First-principles data

Crystal & Space group & Method & Remark & ΔEf [eV per atom] & measured \\
\hline
Mn3P4O6F6 & #217 & PBE+U & - & -2.36 & - \\
Hf2ZrSiO8 & #25 & PBEsol & - & -3.12 & - \\
HfZn3 & Pm-3m & PET-OMAD-S (machine-learned potential) & - & -0.19 & - \\
InHgO & #123 & r2SCAN & - & -0.14 & - \\
PdAuSn8 & #21 & r2SCAN & - & -0.06 & - \\
NaMgF3 & Cmcm & LDA & - & -3.66 & NaMgF3 (Pnma): formation enthalpy -3.557 eV/atom (298 K) \\
Co4TiZrSi4 & #12 & PBEsol & - & -0.78 & - \\
silver tetrafluoroaurate (AgAuF4) & #140 & SevenNet-l3i5 (machine-learned potential) & - & -1.16 & - \\
Sb3B5N8 & P3m1 & PBE+D3(BJ) & - & 0.17 & - \\
Cs2PbPBr & #65 & PBE & - & -0.60 & - \\
Ga5Al2P2As5 & #160 & r2SCAN & doubtful: it includes the strain energy of another functional's geometry & -0.52 & - \\
YSc6InN8 & #65 & PET-OMAD-S (machine-learned potential) & - & -1.75 & - \\
In4GaNSb4 & Cm & MACE-MPA-0 (machine-learned potential) & - & -0.01 & - \\
YSc6GaN8 & #6 & SevenNet-l3i5 (machine-learned potential) & - & -1.65 & - \\
Sn4C3Ge & #215 & MACE-MPA-0 (machine-learned potential) & - & 0.69 & - \\
AlBP2 & R3m & PBEsol+D3(BJ) & - & -0.18 & - \\